NiAl (R-3m) by GGA-PBE → density of states within about 0.2 eV of the Fermi level 0.397 states/eV per atom, mean Fermi velocity 6.332 10⁵ m/s
SnPb2SeTe2 (P-3m1), (11-20) surface, 6.6 Å film by r²SCAN → work function 4.3 eV
ScAl5N6 (No. 8), Si substituting for N (site 5 of 6), 1 in 18 by revTPSS (remark: doubtful: it includes the strain energy of another functional's geometry) → substitution energy 6.5 eV
ZrTi5N6 (C2/m) by vdW-DF-C09 → computed band gap 0.0 eV
B20 manganese silicide(001) surface (No. 198), 6.8 Å film by GGA-PBE → net magnetic moment 0.9 μB per atom
CdZnSeTe (No. 160), neutral Te-on-Se antisite, 28-atom cell, from the pure elements by r²SCAN (remark: doubtful: it includes the strain energy of another functional's geometry) → formation energy 0.4 eV
Ge7Si3 (No. 8), As substituting for Si (site 2 of 3), 1 in 9 by GGA-PBE → substitution energy 0.4 eV
Li5Mg(11-20) surface (No. 187), 6.1 Å film by PET-OMAD-S (machine-learned potential) → surface energy 0.5 J/m²
β′-CuZn(110) surface, 6.2 Å film by GGA-PBEsol → mean distance to the nearest neighbour 2.502 Å, distance between the film's outermost nuclei 4.299 Å, shortest distance between two atoms 2.478 Å
MoSiC2 (P-4m2) by GGA-PBE → volume 12 Å³ per atom
W2Co2BAs (No. 31) by GGA-PBEsol → volume 12 Å³ per atom
Hf2ZrTi2N5 (No. 12), Sn substituting for Ti, 1 in 6 by r²SCAN → density of states within about 0.4 eV of the Fermi level 0.330 states/eV per atom
Al2PAs (Pm), Se substituting for As (site 2 of 3), 1 in 6 by GGA-PBE → substitution energy 0.4 eV
3R-MoSSe (No. 160), isolated sheet, 3 layers by r²SCAN+D3(BJ) (remark: doubtful) → electron affinity 3.8 eV
GaAl4P4As (No. 8) by MACE-MPA-0 (machine-learned potential) → lowest optical phonon at the zone centre (negative if imaginary) 88.85 cm⁻¹
Au (Fm-3m), (111) surface, 14.2 Å film by GGA-PBEsol → mean distance to the nearest neighbour 2.899 Å, distance between the film's outermost nuclei 11.89 Å, shortest distance between two atoms 2.898 Å
bismuth vanadium tetraoxide (No. 60), neutral vacancy on the O sublattice (2-fold site), 48-atom cell by HSE06 → computed gap between filled and empty levels 1.123 eV, net spin moment of the cell 2 μB, largest spin moment on one atom 0.739 μB
Na2TaNbO6 (R-3) by PET-OMat-S (machine-learned potential) → volume 12 Å³ per atom
MgZnO2 (No. 12) by GGA-PBEsol → shortest distance between two atoms 2.098 Å
zinc-blende iron mononitride(110) surface, 7.5 Å film by r²SCAN (remark: doubtful) → density of states within about 0.2 eV of the Fermi level 0.525 states/eV per atom
Mg3AsP (No. 67) by GGA-PBEsol (remark: doubtful) → mean electronic relative permittivity 9.134, long-wavelength refractive index (mean over directions) 3.022
hexagonal zinc monosulfide(11-20) surface, 3.8 Å film by PET-OMat-S+D3(BJ) (machine-learned potential) → surface energy 0.5 J/m²
PdNi3 (No. 47) by SevenNet-0 (machine-learned potential) → bulk modulus 203 GPa
Sn2GeSi (P3m1) by SevenNet-l3i5 (machine-learned potential) → volume 28 Å³ per atom
η-MgZn2, Li substituting for Mg, 8.33% Li by r²SCAN → lattice constant a 5.139 Å, lattice constant c 8.372 Å, mean distance from the doped site to its 16 nearest neighbours 3.023 Å, change in volume per atom -0.525 %
GaAl2Sb3 (No. 156), Hg substituting for Al (site 1 of 4), 25% Hg by r²SCAN → lattice constant a 4.341 Å, lattice constant c 21.98 Å, mean distance from the doped site to its 4 nearest neighbours 2.801 Å, change in volume per atom 1.938 %
orthorhombic Sb2Se3 (Pnma), sheet, 2 layers by LDA → ionization potential 5.0 eV [experiment: Sb2Se3 (orthorhombic, Pbnm setting, Pnma): ionisation energy 5.13 eV ((100) face, XPS valence band edge and secondary electron cut-off)]
titanium, film, in (10-10) orientation,, about 13 Å thick, with Ta for the outermost Ti by WC → density of states within about 0.2 eV of the Fermi level 1.333 states/eV per atom
TaSn2S5Se, neutral Sn-on-S antisite (site 3 of 3) in a sheet, 36-atom cell by GGA-PBEsol → density of states within about 0.4 eV of the Fermi level 0.239 states/eV per atom
Ca3VCAs2 (No. 187), neutral As-on-C antisite, 28-atom cell by GGA-PBE → density of states within about 0.4 eV of the Fermi level 0.653 states/eV per atom, spin polarisation near the Fermi level 16.12 %, net spin moment of the cell 6.89 μB, largest spin moment on one atom 1.319 μB
15R-carborundum (No. 160) by HSE06@PBE → computed widest gap near the Fermi level 2.895 eV, computed gap between filled and empty levels 2.895 eV [experiment: band gap 3.02 eV (15R)]
Sr4Bi3 (No. 220), neutral interstitial Bi, 28-atom cell, Sr-rich by BLYP → formation energy 3.3 eV